Calculated properties

Formula & Space group & System & Functional & Remark & Result & measured \\
\hline
SbPo & Fm-3m & - & r2SCAN+rVV10 & - & density ρ 8.31 g/cm³; formation energy with respect to competing phases 87 meV/atom; crystal binding energy relative to isolated atoms 2.56 eV atom⁻¹; DOS at E_F 0.54 per eV per atom & - \\
HoSbTe & P4/nmm, tetragonal & - & r2SCAN+rVV10 & 4f moments left out & net spin moment 0.00 Bohr magnetons per atom & - \\
SrP & Immm, orthorhombic & gap: own, wavelength: 589, thickness: 500 & r2SCAN & - & birefringence Δn at 589 nm 0.532 & - \\
high cristobalite (SiO2) & - & - & r2SCAN & - & average volume per atom 16.9 Å³/atom & volume 15.04 Å³/atom (diffraction) \\
ScOCl & Pmmn & - & r2SCAN & - & electronic contribution to the dielectric constant 3.47 & - \\
MgCl2O4 & P-1, triclinic & - & r2SCAN, of the electrons alone & - & Δn 0.248; refractive index 1.685 & - \\
α-NbBiO4 & - & - & HSE06 & - & E_f -2.14 eV atom⁻¹ & - \\
ZnHgI4 & Pban, orthorhombic & - & r2SCAN & - & average electron effective mass 0.27 m₀ & - \\